Computed values

MACE-MPA-0 (machine-learned potential) run on LaHgO6I (space group P312) finished: ΔEf = -1.40 eV per atom
HSE06+D3(BJ) run on Hg3SbAs2P3 (space group P31m) finished: ΔEf = 0.13 eV per atom
r²SCAN run on Cd5HgSSe5 (space group R3) finished: lowest q = 0 optical phonon frequency ν_opt (minus sign if imaginary) = 29.22 cm-1
SevenNet-l3i5 (machine-learned potential) run on ScZrMn4 (space group F-43m) finished: lowest q = 0 optical phonon frequency ν_opt (minus sign if imaginary) = 104.9 cm-1
GGA-PBEsol run on LaAuZn2Ga (space group F222) finished: volume = 19.6 Å3/atom
r²SCAN run on Cd3ZnO4 (space group P-43m) (remark: without LO-TO splitting) finished: top zone-centre optical mode = 507 cm-1
LDA run on PtNiAgAl3 (space group P4mm) finished: theoretical VBM–CBM gap = 0.00 eV
GGA-PBEsol run on germanium disulfide (space group I-42d), at p = 4 GPa finished: volume = 20.1 Å3/atom [experiment: GeS2 (I-42d) at ambient pressure: volume = 22.88 Å³/atom (diffraction)]
GGA-PBEsol run on Mn5Al3 (space group Im-3m) finished: ΔEf = -0.13 eV per atom
HSE run on LuBrI2 (space group P2_1/m) (remark: doubtful) finished: hole effective mass (harmonic mean over directions) = 4.050 m0
r2SCAN+SOC run on Sr2SnPbSi (space group Pm), (010)-plane biaxial strain: -1.2% finished: volume = 30.6 Å3/atom
PET-OMAD-S (machine-learned potential) run on InGa3AsBi3 (space group R3m) finished: elastic stiffness constant C44 = 13.03 GPa, Hill-averaged Poisson ratio = 0.336, longitudinal acoustic velocity (polycrystalline average) = 2.978 km s⁻¹, polycrystalline shear wave velocity = 1.480 km s⁻¹, Debye temperature ΘD from the average sound velocity = 157.7 K
LDA run on MgScSn2 (space group P4/mmm) finished: ΔEf = -0.47 eV per atom
HISS run on LuInAl2O6 (space group P-3m1) finished: average electron effective mass = 0.43 m0
LDA run on Fe2AlSi (space group P4/mmm) finished: lowest q = 0 optical phonon frequency ν_opt (minus sign if imaginary) = 221.2 cm-1
GGA-PBEsol run on Na2AgAsTe4 (space group I-4) finished: ΔEf = -0.26 eV per atom